Ti4ZrMo3C4 [R3m]; BEEF-vdW; density of states within about 0.4 eV of the Fermi level: 0.876 states/eV per atom
Co5PtNi2 [I4/mmm]; EAM (force field); transverse speed of sound in a polycrystal: 2.371 km/s; elastic Debye temperature: 353.2 K
TiSnPtS6 [R3], -1.2% isotropic strain within the (0001) plane; rVV10; calculated smallest direct gap: 0.895 eV
AgHfVO5 [C2/c]; DFT-r2SCAN (remark: doubtful: it relaxed to a cell whose proportions differ from the given one's by over 8%); volume: 14 Å³/atom
InGaSe2 [P3m1], at 0.5 GPa; HSE06+D3; lattice constant a: 3.873 Å; lattice constant c: 16.50 Å; density: 5.307 g/cm³; mean distance to the nearest neighbour: 2.547 Å; shortest distance from Ga to its first shell of neighbours: 2.492 Å; longest distance from Ga to its first shell of neighbours: 2.616 Å
HfNiBi [F-43m], +3% biaxial strain in the (110) plane; DFT (LDA); density of states within about 0.2 eV of the Fermi level: 0.632 states/eV per atom; mean Fermi velocity: 4.394 10⁵ m/s
ordered GaAsS0.5Te2.5 [R3m]; r²SCAN+rVV10; volume: 26 Å³/atom
AuInSe2 [R-3m]; rSCAN (remark: doubtful: it includes the strain energy of another functional's geometry); formation energy: -0.4 eV/atom
VSbO5 [P4/nmm]; DFT-r2SCAN (remark: doubtful: it includes the strain energy of another functional's geometry); formation energy: -1.8 eV/atom
HfZrS2Te2 [P3m1]; optPBE-vdW; formation energy: -1.3 eV/atom
Nb3Ir [Pm-3n]; rev-vdW-DF2; volume: 17 Å³/atom; vs observed: volume = 16.92 Å³/atom (diffraction)
Ba3GeS3O2 [Cmm2]; mBEEF; calculated band gap: 3.4 eV